Calculated properties

Calculations on NiS2 (P63mc) (-3.6% uniaxial strain along [11-20], other dimensions held) with HSE06+D3(BJ) yield a density of states within about 0.2 eV of the Fermi level of 0.190 states/eV per atom.

Calculations on GaNbO₄ (P1, no. 1) with PET-MAD-S 1.6+D3(BJ) (machine-learned potential) yield a volume of 12.6 Å³/atom. As measured, GaNbO4 (C2) has a volume of 12.59 Å³/atom (diffraction).

Calculations on TlCu₂InCl₆ (R3̄, no. 148) (-0.75% uniaxial strain along [11-20]) with PBEsol yield a volume of 26.9 Å³/atom.

Calculations on CrSCl (Pmmn, no. 59) (+0.5% biaxial strain in the (001) plane) with LDA (remark: doubtful: the gap is so narrow that the bands may be crossed or inverted) yield a calculated band gap of 0.09 eV.

With MS1, we obtain for SnS (P6₃/mmc, no. 194) (at 1.5 GPa) a density of states within about 0.2 eV of the Fermi level of 0.168 states/eV per atom, a mean Fermi velocity of 6.060 10⁵ m/s and an enthalpy relative to the rocksalt structure of 81.23 meV/atom.

With MACE-MPA-0 (machine-learned potential), we obtain for Sr₂B₂O₅ (Immm, no. 71) an energy of formation of -2.91 eV/atom.

Calculations on WTi2S6 (P-31m) with PBEsol+SOC yield a density of states within about 0.2 eV of the Fermi level of 0.593 states/eV per atom, a largest spin moment on one atom of 0.709 μB and a largest orbital moment on one atom, in size of 0.071 μB.

With PBEsol, we obtain for Cs2Hg2Br2I3Cl (Pm) (-1.6% uniaxial strain along [001]) an energy relative to the unstrained cell of 0.229 meV/atom and a uniaxial stress, positive in tension of -0.084 GPa.

Calculations on ZrRuSi (P6̄2m, no. 189) with LDA yield a density of states within about 0.2 eV of the Fermi level of 0.459 states/eV per atom.

Calculations on C₈H₁₈As₂O₄ (C2/m, no. 12) (at 2 GPa) with rVV10 yield a volume of 9.3 Å³/atom.

With rSCAN, we obtain for Ba₂AgAuTe₂F₂ (P4̄m2, no. 115) (remark: doubtful: it includes the strain energy of another functional's geometry) an energy of formation of -2.11 eV/atom.

With r2SCAN, we obtain for Zr₄HfCrN₆ (C2/m, no. 12) a mean distance from the Hf site to its 4 nearest neighbours of 2.135 Å.

With r2SCAN+D3(BJ), we obtain for C₁₀H₆Tl₂F₄N₄ (C2/m, no. 12) (at 4 GPa) (remark: doubtful) a hole mass (harmonic mean over directions) of 2.061 m_e.

Calculations on CsKNaAs (P3̄m1, no. 164) (on the lattice of CsKNaP) with SevenNet-l3i5 (machine-learned potential) yield a bulk modulus of 20 GPa.

With PBEsol, we obtain for PbN₃Cl (P2₁/m, no. 11) a transverse speed of sound in a polycrystal of 1.922 km/s and an elastic Debye temperature of 250.6 K.

Calculations on RbLi₂CrO₄ (I4̄2m, no. 121) (spins ferromagnetic) with r2SCAN yield a volume of 13.2 Å³/atom.

With GW (G0W0 from HSE06), we obtain for Al₂PAs (Pmn2₁, no. 31) a calculated band gap of 2.48 eV.

With r2SCAN, we obtain for HgTl₂PbBr₄ (C2/m, no. 12) a shortest distance from Hg to its first shell of neighbours of 3.498 Å and a longest distance from Hg to its first shell of neighbours of 3.843 Å.

Calculations on Ag₈CuBi₃ (P3m1, no. 156) with optB88-vdW (remark: doubtful) yield a density of states within about 0.4 eV of the Fermi level of 0.373 states/eV per atom.

With r2SCAN, we obtain for Nb5Mo3 (P4/mmm) (at 5 GPa) (remark: doubtful: the k-mesh, or the interpolation on it, may be too coarse) a density of states within about 0.2 eV of the Fermi level of 0.770 states/eV per atom.

With rVV10, we obtain for CrGa₂S₄ (P3̄m1, no. 164) a calculated band gap of 0.00 eV.

With vdW-DF2, we obtain for YNi4InAl2 (R-3m) a volume of 17.3 Å³/atom.

Calculations on ZrP (P6₃/mmc, no. 194) (on the lattice of NpP) with PET-OMat-S (machine-learned potential) (remark: doubtful: it relaxed to a cell whose proportions differ from the given one's by over 8%) yield a lowest optical phonon at the zone centre (negative if imaginary) of 114.4 cm⁻¹.

With WC, we obtain for Ba2Au2Zn (C2/m) (+1.6% biaxial strain in the (001) plane) a density of states within about 0.2 eV of the Fermi level of 0.638 states/eV per atom.